Computed values

formula	symmetry	system	theory	remark	result	expt.
orthorhombic Ni1 Pt1 Si2	Pmn2_1	(001)-plane biaxial strain: -2%	PET-MAD-S 1.6 (machine-learned potential)	-	volume per atom 13.4 Å³/atom	-
orthorhombic silicon carbide	Imm2	-	AM05	-	E_form 0.11 eV atom⁻¹	SiC (β, cubic, F-43m): formation enthalpy -65.3 kJ/mol (298 K)
cubic Ba2 Ca1 O6 Te1	Fm-3m	under 12 GPa pressure	PBE	without LO-TO splitting	highest Γ-point phonon frequency 786 cm^-1	Ba2 Ca1 O6 Te1 (Fm-3m) at ambient pressure: highest zone-centre phonon 748 cm⁻¹ (powder, Raman)
ordered WSe1.5Te0.5	-	2D slab	PBEsol	doubtful	conduction band minimum below the vacuum level 3.73 eV	-
cubic titanium orthosilicate	F-43m	under 1.5 GPa pressure	GW (G0W0@PBE)	-	theoretical band gap 7.18 eV	-
NiAgIn4	I422	+0.5% biaxial strain in the (001) plane	PBE	-	DOS near EF (about ±0.2 eV) 0.499 states/eV per atom; E_strain 0.312 meV per atom; average in-plane stress (tensile positive) 0.510 GPa	-
hexagonal Ba1 Ni6 O12 Sr2	P-6	-	r2SCAN	-	magnetic moment 0.29 μB/atom	-
monoclinic ordered Hf0.5Zr0.5O2	C2/m	-	r2SCAN	-	volume per atom 14.2 Å³/atom	-
BSb	-	sheet	PBEsol	-	conduction band minimum below the vacuum level 4.25 eV	-
EuGe2-type calcium disilicide	P-3m1	-	revPBE	-	E_form -0.34 eV atom⁻¹	CaSi2 (C12, R-3m): formation enthalpy -151 kJ/mol (298 K)
monoclinic Cu1 Sn3	C2/m	-	PBEsol	-	E_form 0.06 eV atom⁻¹	-
orthorhombic Mo2 Re1 S8 Ta1	Pmm2	-	LDA	-	theoretical band gap 0.58 eV	-
PdAl2	Fm-3m	-	PBEsol	-	DOS near EF (about ±0.2 eV) 0.389 states/eV per atom; average band velocity magnitude at EF 10.46 10⁵ m/s	-
trigonal Al1 As1 Ga2 P2	P3m1	-	PBE	without LO-TO splitting	highest Γ-point phonon frequency 432 cm^-1	-
hexagonal Cd2 In1 O5 Sc1	P6_3/mmc	-	LDA	-	theoretical Eg^dir 0.833 eV	-
monoclinic Co2 Fe1 Pt1	Cm	uniaxial strain ε = +0.75% along [001]	PBE	-	volume per atom 12.6 Å³/atom	-